Simulation summary

We ran r2SCAN on B2 cobalt monosilicide and found that its shear modulus is 93 GPa and its Young's modulus is 243 GPa.
We ran r2SCAN on kesterite copper zinc germanium sulfide in I-4, No. 82 and found that its shear modulus is 38 GPa and its Young's modulus is 98 GPa.
We ran r2SCAN+rVV10 on MgHg2Cd8ReS12 in P1, No. 1 and found that its shear modulus is 13 GPa and its Young's modulus is 37 GPa.
When LiTa6Nb12C15S6 in P-31m, No. 162 is calculated with r2SCAN, the shear modulus is 83 GPa and the Young's modulus is 204 GPa.
When SrSbO3 in P21/c, No. 14 is calculated with r2SCAN, the shear modulus is 59 GPa and the Young's modulus is 155 GPa.
We ran r2SCAN+U on CaNi14FeO16 in Cmmm, No. 65 and found that its shear modulus is 104 GPa and its Young's modulus is 265 GPa.
When PrNi3 in R-3m, No. 166 is calculated with r2SCAN, the shear modulus is 48 GPa and the Young's modulus is 128 GPa.
We ran r2SCAN on stillwellite-type LaSiBO5 in P31, No. 144 and found that its shear modulus is 68 GPa and its Young's modulus is 178 GPa.
We ran r2SCAN on Hf2BBi2 in P-3m1, No. 164 and found that its shear modulus is 24 GPa and its Young's modulus is 62 GPa.
We ran r2SCAN+U on Y2W2O7 in I41/a, No. 88 and found that its shear modulus is 90 GPa and its Young's modulus is 236 GPa.
When Pd5PbBi in Cm is calculated with LDA, the shear modulus is 31 GPa and the Young's modulus is 87 GPa.
When Cs2AuN3 in P4/mbm, No. 127 is calculated with r2SCAN+rVV10, the shear modulus is 9 GPa and the Young's modulus is 24 GPa.
We ran r2SCAN+rVV10 on BaSnSb2 in I4/mcm and found that its shear modulus is 21 GPa and its Young's modulus is 53 GPa.
We ran r2SCAN on Lu3Al5O12 in Ia-3d and found that its shear modulus is 116 GPa and its Young's modulus is 291 GPa. Experimentally, it has a shear modulus of 115 GPa (single crystal, from single-crystal elastic constants) and a Young's modulus of 300 GPa (ceramic).
When Sc6S7 in R-3, No. 148 is calculated with r2SCAN+rVV10, the shear modulus is 42 GPa and the Young's modulus is 106 GPa.
When Co3Ir2Zn2Ga4 in P-3m1 is calculated with PBEsol, the shear modulus is 47 GPa and the Young's modulus is 129 GPa.